Computed values

When Y$_{5}$InSe$_{4}$ (I4/m) is calculated with r2SCAN+rVV10, the unscreened Drude plasma frequency ħω_p is 3.62 eV, the minimum principal-axis bare plasma energy ħω_p,min is 3.42 eV, the solar absorptance of an opaque sample is 55 %, the luminous transmittance of a 10 nm thick film is 44 % and the absorptive part ε$_{2}$ of the interband dielectric function averaged from 800 to 2500 nm is 15.
We ran r²SCAN on NiPd$_{3}$Cu$_{4}$ (P4/mmm) and found that its plasma frequency is 5.02 eV, its Fermi-surface rms average of v$_{F}$ is 4.99 ×10⁵ m/s, its ρλ is 12.5 ×10⁻¹⁶ Ω m², its ω$_{p}$,min is 4.91 eV, its largest principal plasma frequency is 5.07 eV and its ρλ product along the best axis is 12.1 ×10⁻¹⁶ Ω m².
We ran r2SCAN+rVV10 on Cd$_{2}$GeSe$_{4}$ (I-42m) and found that its d$_{NN}$(Ge–Se) is 2.36 Å and its d$_{NN}$(Cd–Se) is 2.64 Å.
We ran r²SCAN on LaTiN$_{2}$ (Pmmn) and found that its unscreened Drude plasma frequency ħω_p is 3.61 eV, its minimum principal-axis bare plasma energy ħω_p,min is 3.09 eV, its lowest plasmon energy ħω_pl is 12.60 eV, its Q$_{LSP}$ (−ε′/ε″) at 633 nm is 0.03, its solar absorptance of an opaque sample is 59 % and its luminous transmittance of a 10 nm thick film is 67 %.
When Pb5GeSe6 (C2/m) is calculated with r2SCAN+rVV10, the average Bader charge of Pb is 0.93 e, the average Bader charge of Ge is 0.75 e and the average Bader charge of Se is -0.90 e.
When Ra2CaRuO6 (Fm-3m) is calculated with r²SCAN, the d$_{NN}$(Ru–O) is 1.92 Å, the d$_{NN}$(Ca–O) is 2.30 Å and the d$_{NN}$(Ra–O) is 2.99 Å.
We ran r2SCAN+rVV10 on C$_{22}$H$_{22}$CuN$_{8}$O$_{4}$ (P-1) and found that its n-type DOS effective mass is 14 m_0, its effective density of states in the conduction band at 300 K is 1.4e+21 cm⁻³, its energy separation to the next conduction band of the same spin is 0.68 eV, its E$_{CBM}$(opposite spin) − E$_{CBM}$ is 0.67 eV, its hole density-of-states effective mass is 12 m_0 and its VB effective density of states at 300 K is 1e+21 cm⁻³.
We ran r²SCAN on LaY$_{2}$In$_{2}$ (P4/mbm) and found that its enthalpy of formation is -0.50 eV/atom.
We ran r²SCAN on Mn$_{2}$AuS$_{4}$ (Fd-3m) and found that its imaginary part of the interband dielectric function at 3 eV is 11 and its imaginary part of the interband dielectric function at 5 eV is 6.7.
When Mg$_{2}$PdAu (P4/mmm) is calculated with r²SCAN, the elastic modulus c$_{11}$ is 119 GPa, the elastic modulus c$_{12}$ is 87.5 GPa, the elastic modulus c$_{13}$ is 88.9 GPa, the elastic modulus c$_{33}$ is 116 GPa, the elastic modulus c$_{44}$ is 59.9 GPa and the elastic modulus c$_{66}$ is 59.9 GPa.
When Sr$_{5}$Co$_{2}$N$_{4}$ (P4/ncc) is calculated with r²SCAN, the modulus of rigidity is 28.4 GPa, the Young's modulus of elasticity is 73.2 GPa, the Poisson's ratio ν is 0.29, the density is 4.39 g/cm3, the hydrostatic bulk modulus is 58.0 GPa and the universal elastic anisotropy index is 0.07.
When LiLa$_{2}$AgO$_{2}$S$_{2}$ (P-4m2) is calculated with r2SCAN shifted to the HSE06 gap, the ordinary refractive index at 589 nm is 2.44 and the refractive index n$_{c}$ at 589 nm is 2.39.
We ran r2SCAN+U on BaDy$_{2}$MnO$_{5}$ (Pnma) and found that its electric field gradient (EFG) V$_{zz}$ at barium nuclei is 10.7 ×10²¹ V/m², its barium electric field gradient (EFG) asymmetry parameter is 0.20, its modulus of the barium nuclear quadrupole coupling e²Qq/h is 61.2 MHz, its Ba NQR frequency ν$_{NQR}$ (highest line) is 30.8 MHz, its electric field gradient (EFG) V$_{zz}$ at manganese nuclei is 5.42 ×10²¹ V/m² and its manganese electric field gradient (EFG) asymmetry parameter is 0.09.
When CuCr2Se4 (Fd-3m) is calculated with r2SCAN+SOC, the spin part of the magnetisation is 0.44 T. Measurements on it find a saturation moment per atom of 0.68 μB (5 K, magnetometry).
We ran r²SCAN on LiNbAs$_{2}$O$_{6}$ (C2) and found that its electron effective mass along a direction 3° from [100] is 2.2 m_0, its m$_{e}$* along b is 5.3 m_0 and its effective electron mass at 3° to the ab-plane normal is 13 m_0.
When La$_{6}$CrGe$_{2}$Se$_{14}$ (P1) is calculated with r2SCAN+rVV10, the electron effective mass m* is 2.30 m_0.
When Mg$_{2}$Ag$_{5}$Au$_{5}$ (C2/m) is calculated with r²SCAN, the real part of the dielectric function at 633 nm is -17 and the imaginary part of the dielectric function at 633 nm is 5.5.
When La2Pd4AsP3 (P-4m2) is calculated with r²SCAN, the absorption cross section per unit volume of a small sphere in water from 400 to 700 nm is 17 μm²/μm³ and the absorption cross section per unit volume of a small sphere in water from 700 to 1350 nm is 8.4 μm²/μm³.
When CuScF5 (C2/c) is calculated with r²SCAN, the cell volume per atom is 12.8 Å³/atom.
When HfTi$_{4}$In$_{5}$ (P4/mmm) is calculated with r²SCAN, the incompressibility is 96 GPa.
We ran r²SCAN on BaMg$_{6}$Sn$_{2}$ (P4/mmm) and found that its plasma frequency is 4.33 eV, its Fermi-surface rms average of v$_{F}$ is 8.44 ×10⁵ m/s, its ρλ is 23.1 ×10⁻¹⁶ Ω m², its ω$_{p}$,min is 4.10 eV, its largest principal plasma frequency is 4.75 eV and its ρλ product along the best axis is 20.8 ×10⁻¹⁶ Ω m².
We ran r²SCAN on Sc$_{8}$Ge$_{3}$BiTe$_{4}$ (R-3m) and found that its electric field gradient (EFG) V$_{zz}$ at germanium nuclei is 0.57 ×10²¹ V/m², its germanium electric field gradient (EFG) asymmetry parameter is 0.05, its modulus of the germanium nuclear quadrupole coupling e²Qq/h is 2.68 MHz, its Ge NQR frequency ν$_{NQR}$ (highest line) is 0.446 MHz, its electric field gradient (EFG) V$_{zz}$ at bismuth nuclei is 0.75 ×10²¹ V/m² and its bismuth electric field gradient (EFG) asymmetry parameter is 0.00.
We ran r2SCAN+U shifted to the HSE06 gap on Li$_{2}$TiVO$_{4}$ (P2/m) and found that its computed energy difference ΔE (absorption onset minus band gap) is 0.36 eV, its E$_{onset}$ (direct absorption, α = 10/μm) is 1.33 eV and its ideal solar cell efficiency for a 0.5 μm thick absorber with direct absorption only is 19.8 %.
We ran r²SCAN on HfZrCu$_{2}$Ga$_{2}$ (P-6m2) and found that its average Bader volume of Hf is 14.1 Å3, its average Bader volume of Zr is 15.2 Å3, its average Bader volume of Cu is 16.2 Å3 and its average Bader volume of Ga is 18.1 Å3.